[r2SCAN+U] Ni2GeO4 (space group Fd-3m): mean atomic volume = 10.0 A^3/atom
[DFT (r2SCAN)] TcRu (space group #187): mean atomic volume = 13.8 A^3/atom
[r2SCAN+D4] beta-gallium(II) selenide (space group #194): mean atomic volume = 24.7 A^3/atom; vs observed: volume = 24.13 Å³/atom (diffraction)
[DFT (r2SCAN)] TiCo5 (space group #65): mean atomic volume = 11.4 A^3/atom
[r2SCANh] BaInBi (space group #156): mean atomic volume = 37.9 A^3/atom
[hybrid DFT (HSE06)] enargite Cu3AsS4: mean atomic volume = 18.5 A^3/atom; vs observed: volume = 18.27 Å³/atom (diffraction)
[r2SCAN+rVV10] Cu4HfTe4 (space group #215): mean atomic volume = 24.4 A^3/atom
[DFT (r2SCAN)] Sc3SiC (space group #127): mean atomic volume = 17.3 A^3/atom
[DFT-PBEsol] PtAs (space group #164): mean atomic volume = 19.1 A^3/atom
[r2SCAN+rVV10] SbTe2F6 (space group #2): mean atomic volume = 18.5 A^3/atom; vs observed: volume = 19.62 Å³/atom (diffraction)
[r2SCAN+U] Ni18MnO20 (space group I4/mmm): mean atomic volume = 9.3 A^3/atom
[HSEsol] Pb7CrSn8Te16 (space group #1): mean atomic volume = 31.8 A^3/atom